Computed values

## GeSb₂Se₂Te₂, sheet, uniaxial strain εxx = -1.5%, x ∥ shortest lattice vector
HSE06@PBE results
calculated band gap: 0.9 eV

## orthorhombic Zn₃PAs (Cmme)
MACE-MPA-0 (machine-learned potential) results
bulk modulus: 70 GPa

## monoclinic RuMoWTiO₈ (Pm)
AM05 results
formation energy: -2.0 eV/atom

## lonsdaleite Ge, ε_[11-20] = +1%, uniaxial
SCAN results
volume: 23 Å³/atom
experimental value: unstrained Ge (Fd-3m): volume 22.64 Å³/atom (298 K, diffraction)

## cubic BaMgPt₆O₈ (Pm-3)
DFT (LDA) results
remark: doubtful: it includes the strain energy of another functional's geometry
formation energy: -1.2 eV/atom

## orthorhombic HfMoSi (Pnma), under +1.12% shear between [100] and [010]
DFT-PBE results
density of states within about 0.4 eV of the Fermi level: 0.432 states/eV per atom

## rhombohedral ZrTi₂Ta₂N₅ (R3m)
AM05 results
density of states within about 0.2 eV of the Fermi level: 0.413 states/eV per atom

## 6H-SiC (P6₃mc), +0.5% biaxial strain parallel to (0001)
GFN1-xTB (tight binding) results
mean electron effective mass: 0.61 m_e
experimental value: unstrained SiC (6H, P63mc): electron mass 0.69 m_e

## hcp Cd (P63/mmc), +2% biaxial strain in the (0001) plane
DFT-r2SCAN results
remark: without LO-TO splitting
highest zone-center phonon frequency: 98 cm-1

## Bi4Sb2Te9, sheet
DFT-HSE06 results
calculated smallest direct gap: 1.394 eV

## Hf3Si3N8 (C2)
SevenNet-0 (machine-learned potential) results
shear modulus (Hill average): 69.74 GPa
Young's modulus (Hill average): 184.5 GPa
Poisson's ratio (Hill average): 0.323
longitudinal speed of sound in a polycrystal: 6.016 km/s
transverse speed of sound in a polycrystal: 3.079 km/s
elastic Debye temperature: 451.1 K

## monoclinic NaLiLa₂Sn₄O₁₂ (Pm)
DFT-PBEsol results
formation energy: -2.2 eV/atom

## orthorhombic In₃PAsSb (Imm2), +1.5% biaxial strain parallel to (001)
AM05 results
energy relative to the unstrained cell: 2.805 meV/atom
mean in-plane stress, positive in tension: 1.001 GPa

## Na4SSe (P4/mmm), -2% biaxial strain in the (001) plane
PET-MAD-S 1.6 (machine-learned potential) results
remark: without LO-TO splitting
highest zone-center phonon frequency: 243 cm-1

## tetragonal Sr₂MoVO₆ (P4/mmm)
DFT (LDA) results
formation energy: -3.0 eV/atom

## monoclinic MnFe₂Co (P2/m), -2% biaxial strain parallel to (001)
MEAM (force field) results
energy relative to the unstrained cell: 9.444 meV/atom
mean in-plane stress, positive in tension: -6.635 GPa

## monoclinic SnGe₃Se₃Te (Pm)
rev-vdW-DF2 results
volume: 26 Å³/atom

## SiS2 (P21/c), +1.5% biaxial strain in the (100) plane, other dimensions held
PBE+D3(BJ) results
energy relative to the unstrained cell: 1.997 meV/atom
mean in-plane stress, positive in tension: 0.911 GPa

## monoclinic CuMnOS (Pm)
DFT-PBEsol results
net magnetic moment: 0.0 μB/atom

## TlCl (Cmcm)
DFT-PBE results
energy relative to the CsCl type structure: -29.82 meV/atom

## rhombohedral NbTaCSi (R3m), lattice parameters set to HfTaCSi values
r²SCAN+rVV10 results
density of states within about 0.2 eV of the Fermi level: 0.667 states/eV per atom
mean Fermi velocity: 5.084 10⁵ m/s

## hexagonal Hf₃Pt (P6₃/mmc), under 10 GPa
DFT-PBEsol results
lattice constant a: 5.819 Å
lattice constant c: 4.923 Å
density: 16.81 g/cm³
mean distance to the nearest neighbour: 2.843 Å
shortest distance from Pt to its first shell of neighbours: 2.910 Å
longest distance from Pt to its first shell of neighbours: 2.952 Å

## tetragonal Pt₅InAs (P4/mmm), lattice parameters set to Pt₅InSi values
DFT-PBE results
density of states within about 0.2 eV of the Fermi level: 0.196 states/eV per atom

## HfSiO4 (P2)
MS2 results
remark: doubtful: it includes the strain energy of another functional's geometry
formation energy: -3.1 eV/atom
experimental value: HfSiO4 (I41/amd): formation enthalpy -2050 kJ/mol (powder, 298 K, drop solution calorimetry)

## tetragonal TeSMo₂O₁₂ (I4mm)
DFT-PBEsol results
remark: doubtful
hole mass (harmonic mean over directions): 1.997 m_e

## cubic NiSi₂ (Fm-3m)
DFT-PBE results
volume: 13 Å³/atom
experimental value: volume 13.17 Å³/atom (diffraction)

## Sr2OCl2 (Cmmm)
DFT-r2SCAN results
calculated band gap: 3.9 eV

## monoclinic In₅GaP₆ (Cm)
PET-MAD-S 1.6 (machine-learned potential) results
volume: 25 Å³/atom

## tetragonal ordered PbSe₀.₅Te₀.₅ (P4mm), ε_[001] = -0.5%, uniaxial
GFN1-xTB (tight binding) results
volume: 29 Å³/atom

## orthorhombic AsNbO₄ (Pmn2₁), ε_[001] = +2.4%, uniaxial
PBE+D3(BJ) results
lattice constant a: 3.929 Å
lattice constant b: 7.259 Å
lattice constant c: 6.386 Å
density: 4.227 g/cm³
mean distance to the nearest neighbour: 1.855 Å
shortest distance from O to its first shell of neighbours: 1.758 Å

## cubic NiCu₂Al (F-43m), under 1.5 GPa
WC results
remark: without LO-TO splitting
highest zone-center phonon frequency: 333 cm-1

## InSbSe₂Te, sheet, lattice parameters set to BiSbSe₂Te values
DFT-PBE results
remark: doubtful
ionization energy: 5.7 eV